{"compound": "Ga5MnV(110) surface", "space_group": "No. 65", "method": "DFT-r2SCAN", "surface formation energy [J/m^2]": 1.12}
{"compound": "CrLi4O6Pd", "space_group": "No. 5", "method": "r2SCAN+rVV10", "mass per unit volume [g cm⁻³]": 4.54, "energy relative to competing phases [meV atom⁻¹]": 37, "E_coh per atom [eV per atom]": 4.52}
{"compound": "ordered Ba0.2Sr0.8O(10-110) surface", "space_group": "No. 166", "method": "r2SCAN+rVV10", "ionisation energy I at the semilocal level [eV]": 3.94, "depth of the conduction band minimum below the vacuum level in semilocal DFT [eV]": 0.76}
{"compound": "COSc2(10-14) surface", "space_group": "No. 166", "method": "DFT-r2SCAN", "surface formation energy [J/m^2]": 1.29}
{"compound": "LuPb2(001) surface", "space_group": "No. 139", "method": "DFT-r2SCAN", "r2SCAN-calculated energy of nondissociative adsorption of NH3 [eV]": -0.20}
{"compound": "CuS2Sc", "space_group": "No. 156", "method": "DFT-HSE06", "calculated E_g (direct) [eV]": 2.68, "experiment": "smallest direct gap 2.3 eV (optical absorption)"}
{"compound": "LaSbS3", "space_group": "P21/c", "method": "DFT-r2SCAN", "electronic part of the relative permittivity at the r²SCAN level": 6.31}
{"compound": "Cu2SiTeS2", "space_group": "Imm2", "method": "r2SCAN+rVV10", "mass per unit volume [g cm⁻³]": 4.83, "energy relative to competing phases [meV atom⁻¹]": 27, "E_coh per atom [eV per atom]": 4.01}
{"compound": "Mg5NbRh6(10-12) surface", "space_group": "No. 164", "method": "DFT-r2SCAN", "workfunction [eV]": 3.83}
{"compound": "FeGa8Si7O28", "space_group": "P1", "method": "PBE0", "remark": "the magnetic order is undecided", "net magnetization [μB per atom]": 0.09}
{"compound": "Ba8Cr7F40Sb", "space_group": "No. 1", "method": "r2SCAN+U", "elastic shear modulus [GPa]": 21, "tensile modulus [GPa]": 56}
{"compound": "O7Sc2Si2", "space_group": "No. 11", "method": "r2SCAN+rVV10", "net magnetization [μB per atom]": 0.00}
{"compound": "N9ScTi9(103) surface", "space_group": "No. 2", "method": "DFT-r2SCAN", "surface formation energy [J/m^2]": 1.55}
{"compound": "N2OTiZn2", "space_group": "No. 36", "method": "HSE06+D3", "ΔH_f [eV per atom]": -1.14}
{"compound": "MoRu3", "space_group": "P63/mmc", "method": "DFT-r2SCAN", "mean formation energy of a set of vacancies [eV]": 2.84}
{"compound": "rock-salt BaO", "method": "HSE06 with spin-orbit coupling where it matters, over all directions", "electron effective mass [m_0]": 0.50, "experiment": "BaO (phase not stated): electron mass 0.59 m_e (600 K, Hall mobility)"}
{"compound": "Ag4Ir3LuO32S8", "space_group": "No. 12", "method": "DFT-HSE06", "average volume per atom [Å³ per atom]": 13.6}
{"compound": "Sr6LaCr(BO3)6", "space_group": "R-3", "method": "HSE06 (on a learned potential's structures, which DFT didn't relax again where its forces were small, with any size correction from that potential's own relaxations, and in HSE06's lattice)", "E_m (Cu_i, lowest-barrier path, HSE06) [eV]": 0.577}
{"compound": "BaRh2Si9", "space_group": "No. 15", "method": "DFT-r2SCAN", "mass per unit volume [g cm⁻³]": 4.75, "energy relative to competing phases [meV atom⁻¹]": 11, "E_coh per atom [eV per atom]": 4.97}
{"compound": "Ba2BiInSe5(112) surface", "space_group": "No. 36", "method": "r2SCAN+rVV10", "surface formation energy [J/m^2]": 0.63}
{"compound": "Ag4GaMg3", "space_group": "No. 166", "method": "DFT-r2SCAN", "bulk modulus [GPa]": 77}
{"compound": "As2GeK2(130) surface", "space_group": "No. 72", "method": "DFT-r2SCAN", "surface formation energy [J/m^2]": 0.26}
{"compound": "DyNiSn4", "space_group": "No. 65", "method": "DFT-r2SCAN", "average volume per atom [Å³ per atom]": 23.1}
{"compound": "As2O8Rb2Ti", "space_group": "No. 62", "method": "DFT-r2SCAN", "ΔH_f [eV per atom]": -2.04}